crystal & symmetry & observed & method & average volume per atom [Å³ per atom] \\
\hline
AlB2-type yttrium diboride & P6/mmm & volume = 11.98 Å³/atom (diffraction) & r2SCAN meta-GGA & 12.2 \\
Ga7B3 & P-1 & - & r2SCAN meta-GGA & 16.5 \\